First-principles data

The (100) surface of MgPbSe2 (space group C2/m) (10.1 Å film) was studied in HSE12, where its calculated direct band gap equals 1.287 eV.
The (11-20) surface of In2GaNSb2 (space group P3m1) (6.2 Å film) was studied in DFT-HSE06, where its calculated direct band gap equals 0.862 eV.
The (001) surface of K2SnBr4 (space group C2/m) (15.7 Å film) was studied in DFT-HSE06, where its calculated direct band gap equals 3.364 eV.
Within DFT-HSE06, an orthorhombic ordered Cd0.5Zn0.5O(010) slab (space group No. 36) (12.6 Å film) is found to have a calculated direct band gap of 1.299 eV.
Within DFT-r2SCAN, a two-dimensional structure of monoclinic Bi3SbGa2Te9 (space group No. 8) (1 layer) is found to have a calculated direct band gap of 0.774 eV.
A two-dimensional structure of triclinic As2OS2 (space group No. 1) (2 layers) was studied in DFT (LDA), where its calculated direct band gap equals 1.610 eV.
a monoclinic HgZn2Te3(010) slab (space group No. 9) (6.6 Å film) was studied in DFT-r2SCAN, where its calculated direct band gap equals 1.682 eV.
a cubic TlAt(001) slab (space group No. 225) (14.0 Å film) was studied in HISS, where its calculated direct band gap equals 2.736 eV.
tetragonal LaAgOSe (space group No. 129) was studied in DFT (LDA), where its calculated direct band gap equals 1.049 eV.
In experiments on bulk Si (diamond, Fd-3m), the smallest direct gap is 3.3 eV (300 K). a hexagonal diamond Si(10-11) slab (7.3 Å film, hydrogen-capped) was studied in DFT-HSE06, where its calculated direct band gap equals 2.047 eV and its E_surf with the bulk solid and H2 molecules as reference states equals 0.270 J/m².
Experiment gives bulk ZnTiO3 (R-3) a band gap of 3.06 eV. Within DFT-HSE06, the (010) surface of ZnTiO3 (space group Cmc21) (13.7 Å film) is found to have a calculated direct band gap of 4.022 eV.
a monoclinic In3AsS3(010) slab (space group No. 8) (8.1 Å film) was studied in HSE03, where its calculated direct band gap equals 2.179 eV.
Within DFT-HSE06, the (11-20) surface of Al2PAs (space group R-3m) (3.6 Å film) is found to have a calculated direct band gap of 0.921 eV.
A slab model of the (111) surface of Rb2ZrBr6 (about 12 Å thick (on the ordered crystal's own axes)) was studied in DFT-HSE06, where its calculated direct band gap equals 3.954 eV.
Within DFT-PBEsol, rhombohedral CaLa2ZrO6 (space group No. 148) is found to have a calculated direct band gap of 4.226 eV.
Within LAK, a monoclinic Tl2ZrBr6(001) slab (space group No. 12) (12.2 Å film) is found to have a calculated direct band gap of 3.158 eV.
The (110) surface of Ba2Ta2O7 (space group C2/m) (12.4 Å film) was studied in DFT-HSE06, where its calculated direct band gap equals 5.403 eV.
a rhombohedral GeSi6C(11-20) slab (space group No. 160) (3.7 Å film) was studied in DFT-PBEsol, where its calculated direct band gap equals 0.782 eV.
hexagonal CsRbY2Se4 (space group No. 187) was studied in mBEEF, where its calculated direct band gap equals 3.367 eV.
In the lab, InAs0.5Sb0.5 (alloy, zinc blende, F-43m) shows a band gap of 0.11 eV (film, 5 K, magneto-infrared transmission). an orthorhombic ordered InAs0.5Sb0.5(110) slab (space group No. 26) (11.6 Å film) was studied in HSEsol, where its calculated direct band gap equals 1.049 eV.
Within HSE12, a trigonal CaAlSiH(11-20) slab (space group No. 156) (6.2 Å film) is found to have a calculated direct band gap of 1.439 eV.
Within HSEsol, a trigonal CaMg2AsSb(11-20) slab (space group No. 156) (6.7 Å film) is found to have a calculated direct band gap of 1.453 eV.
a tetragonal AuTlS2(100) slab (space group No. 127) (3.7 Å film) was studied in HISS+SOC, where its calculated direct band gap equals 1.882 eV.
Within DFT-HSE06, a tetragonal NaLiSeO4(100) slab (space group No. 82) (7.9 Å film) is found to have a calculated direct band gap of 5.947 eV.